## Ti$_2$Si in I4/mcm
r2SCAN results
blueshift of the highest-frequency Raman-active mode under 1% linear compression: 15.8 1/cm

## LaGeBO5 in P31
r2SCAN results
mean atomic volume: 12.2 A^3/atom
lab value: volume = 12.23 Å³/atom (diffraction)

## Th$_2$Rh$_2$Cd in P4/mbm
rev-vdW-DF2 results
ΔE$_f$: -0.78 eV per atom

## SrZrF6 in Cmme
G₀W₀@r2SCAN results
electron energy at the onset of rapid impact ionization from G0W0: 14.32 eV
theoretical G0W0 band gap used for the impact ionization rates: 10.96 eV
G0W0 electron lifetime at 15 eV above the CBM: 5.55 fs

## MnAs2O6 in P-31m
r2SCAN+U results
crystal density: 5.29 g/cm^3
energy above the lowest-energy combination of other phases: -57 meV/atom

## SrPd$_3$Tl$_2$ in P6/mmm
r2SCAN results
crystal density: 10.30 g/cm^3
energy above the lowest-energy combination of other phases: 23 meV/atom
crystal binding energy relative to isolated atoms: 3.50 eV per atom
Fermi-level density of states: 0.24 per eV per atom

## Co (cobalt) in P4$_1$32
r2SCAN results
largest site-resolved magnetic moment: 1.97 μB
μ$_{0M}$: 1.94 T
abs((N_↑ − N_↓)/(N_↑ + N_↓)) at E$_F$: 68 %
lowest energy among non-FM spin configurations, referenced to FM: 269 meV per magnetic atom
lab value: Co (P63/mmc): ordered moment = 1.72 μB (for Co, 0 K, neutron diffraction), saturation magnetisation = 1.817 T (0 K)

## Nd$_6$TmS$_8$ in Fm-3m
r2SCAN results
mean atomic volume: 25.1 A^3/atom

## MgMnO$_3$ in R-3
r2SCAN results
modulus of rigidity: 102 GPa
E: 258 GPa

## CsYZnTe$_3$ in Cmcm
AMSET without the carriers' screening of phonons (r2SCAN's bands fitted to HSE06's, with spin-orbit coupling) results
relative contribution of polar optical phonons to electron scattering in the pure crystal at 600 K: 99 %
AMSET peak σS² along the most favourable axis divided by σS² along the least favourable axis at equal n-type doping and 600 K: 346.5
AMSET-calculated best-axis power factor (PF) at 600 K, maximized over electron concentration: 14.9 μW/(cm K²)
n-type electrical conductivity from AMSET at a carrier density of 10¹⁹ cm⁻³ and T = 600 K: 14 S/cm
μ$_n$ from AMSET at 600 K and 10¹⁹ electrons/cm³: 9 cm2/V·s

## Sc$_4$C in P-3m1
r2SCAN results
ΔE$_f$: -0.26 eV per atom

## In$_2$Te$_2$Se in Cc
a calculation of effective masses (r2SCAN on HSE06's structure, without spin-orbit coupling) results
electron DOS mass: 0.18 m_e
hole density-of-states effective mass: 2.01 m_e
average hole effective mass: 0.83 m_e
smallest splitting between the lowest and next conduction bands near the conduction band minimum: 0.25 eV
lightest principal electron mass: 0.17 m_e
electron effective mass in the heaviest direction: 0.20 m_e

## BiTaO$_4$ (bismuth tantalate) in Pnna
r2SCAN+rVV10 results
crystal density: 9.19 g/cm^3
energy above the lowest-energy combination of other phases: -32 meV/atom
crystal binding energy relative to isolated atoms: 6.19 eV per atom
lab value: BiTaO4 (phase not stated): density = 9.149 g/cm³ (from XRD lattice parameters)

## Nb$_5$W$_3$ in R-3m
r2SCAN results
magnetic moment: 0.00 μB/atom

## YZr$_4$N$_4$ in I4/m
anisotropic Eliashberg theory in r2SCAN results
anisotropic Eliashberg T$_c$ (r2SCAN, with any spin-orbit correction): 5.8 K

## Na$_2$GeO$_3$ (sodium germanate) in P2$_1$2$_1$2$_1$
G₀W₀@r2SCAN (with r2SCAN's spin-orbit coupling added) results
theoretical direct QP gap (G₀W₀+SOC): 6.11 eV
theoretical offset of the smallest direct gap above the band gap in G0W0 with SOC: 0.05 eV

## BaNiAl$_4$ in Cmcm
time-dependent r2SCAN results
main EELS peak energy (TDDFT): 14.4 eV

## HfGe$_2$ (hafnium digermanide) in Cmcm
the Boltzmann equation for a metal (on r2SCAN's electron-phonon coupling, with PBEsol's spin-orbit correction) results
300 K mean free path of conduction electrons: 9.1 nm
ρ$_{ph}$(300 K): 29.25 micro-ohm cm
ρ(300 K) for 8 nm × 8 nm wire (r2SCAN, SOC-corrected where applicable): 43.0 micro-ohm cm
Drude relaxation time at 300 K (r2SCAN, with any spin-orbit correction): 13.0 fs
resistivity anisotropy ρ$_{max}$/ρ$_{min}$ (r2SCAN, with any spin-orbit correction): 3.19
minimum over directions of the phonon-limited resistivity ρ at 300 K (r2SCAN, with SOC correction if any): 22.24 micro-ohm cm
lab value: resistivity = 58.7 μΩ cm

## Nb$_4$Re$_2$N in Fd-3m
r2SCAN results
mean atomic volume: 15.3 A^3/atom

## α-calcium pentafluoroaluminate
r2SCAN results
magnetic moment: 0.00 μB/atom

## Ca$_3$V$_2$O$_8$ (calcium orthovanadate) in C2/m
G₀W₀@r2SCAN results
theoretical direct QP gap (G₀W₀+SOC): 6.15 eV
theoretical offset of the smallest direct gap above the band gap in G0W0 with SOC: 0.13 eV

## Zr$_5$TaC$_6$ in C2/m
PBEsol results
phonon-limited resistivity along the most conductive direction at 300 K: 16.06 micro-ohm cm
resistivity anisotropy ρ$_{max}$/ρ$_{min}$: 1.06
Ziman resistivity ρ$_e$-ph at T = 77 K: 1.16 micro-ohm cm
phonon-limited TCR at 300 K: 0.499 % per K
Drude relaxation time at 300 K: 15.2 fs
unscreened plasma energy ħω_p calculated with the PBEsol functional: 4.41 eV

## SrCoGa$_4$ (102) surface in Pmma, spin-paired calculation
PBEsol results
surface formation energy: 1.08 J/m^2

## Cu$_2$ZrTe$_2$Se in C2/m
HSE06 results
magnetic moment: 0.00 μB/atom